With r²SCAN, we obtain for Ti3N in #167 a volume per atom of 14 Å3/atom.

With PBEsol, we obtain for LuCuZnAs2 in P3m1 a volume per atom of 18 Å3/atom.

With r2SCAN+rVV10, we obtain for Ti4RuFe3 in P4/mmm a volume per atom of 13 Å3/atom.

Calculations on Pb5STe4 in #71 with BLYP yield a volume per atom of 37 Å3/atom.

With PET-OMat-S+D3(BJ) (machine-learned potential), we obtain for Ga2AgNaTe4 in #121 a volume per atom of 32 Å3/atom.

Calculations on Cr2SrKRbO8 in #160 with HSE06 yield a volume per atom of 16 Å3/atom.

With PET-MAD-S 1.6 (machine-learned potential), we obtain for Bi3Sn2Cs6Sb3 in #1 a volume per atom of 47 Å3/atom.

With r²SCAN, we obtain for PdPtTe4 in #12 a volume per atom of 25 Å3/atom.

Calculations on TlAsTe2 in R3m with PET-OMat-S (machine-learned potential) yield a volume per atom of 31 Å3/atom.

With PET-OMat-S (machine-learned potential), we obtain for HgCd3Zn2S4Se2 in #1 a volume per atom of 25 Å3/atom.

Calculations on Au2SnSb2 in R-3m with PBEsol yield a volume per atom of 24 Å3/atom.

Calculations on pyroxene-type GaBiO3 with r²SCAN yield a volume per atom of 14 Å3/atom.

With r²SCAN, we obtain for PdBaSiGe2 in #107 a volume per atom of 21 Å3/atom.

Calculations on Co12CuPd3 in P-6m2 with PBEsol yield a volume per atom of 11 Å3/atom.

Calculations on Ba3Hg2P4 in C2/m with r²SCAN yield a volume per atom of 28 Å3/atom.

Calculations on Pd4Ni5 in I4/mmm with r²SCAN yield a volume per atom of 13 Å3/atom.

With r²SCAN, we obtain for Bi2SnHg in #166 a volume per atom of 30 Å3/atom.

With r²SCAN, we obtain for trirutile Ta2ZnO6 a volume per atom of 12 Å3/atom. Experimentally, Ta2ZnO6 (Pbcn) has a volume of 11.32 Å³/atom (diffraction).

With r²SCAN, we obtain for KAgC2 in P4/mmm a volume per atom of 24 Å3/atom.

With r²SCAN, we obtain for Sc5RbSe8 in #12 a volume per atom of 26 Å3/atom.

With PBEsol, we obtain for Ba2Cu2CoO2Se2 in I4/mmm a volume per atom of 18 Å3/atom.

Calculations on GaIrSc in #189 with r2SCAN+SOC yield a volume per atom of 17 Å3/atom.

With HSE06, we obtain for CuAgCs2O4 in #38 a volume per atom of 23 Å3/atom.

With PBEsol, we obtain for AuAgCs2Cl5F in #42 a volume per atom of 27 Å3/atom.

Calculations on Bi3SbS6 in #36 with PET-MAD-S 1.6 (machine-learned potential) yield a volume per atom of 27 Å3/atom.

Calculations on Co6Fe3Mn2Ge in #71 with PBEsol yield a volume per atom of 11 Å3/atom.

Calculations on MgPd2Sb in Fm-3m with PET-MAD-S 1.6 (machine-learned potential) yield a volume per atom of 17 Å3/atom.

Calculations on SnPt2Se6 in P-31m with rev-vdW-DF2 yield a volume per atom of 24 Å3/atom.

Calculations on Rh2O3(II) with PET-OMat-S (machine-learned potential) yield a volume per atom of 10 Å3/atom.

With r²SCAN, we obtain for Sc8AlIn3Se4 in R-3m a volume per atom of 22 Å3/atom.

With PET-OMAD-S (machine-learned potential), we obtain for BiSn2Ag12Sb in #139 a volume per atom of 19 Å3/atom.

Calculations on Sc4AsPSe2 in #10 with SevenNet-0 (machine-learned potential) yield a volume per atom of 20 Å3/atom.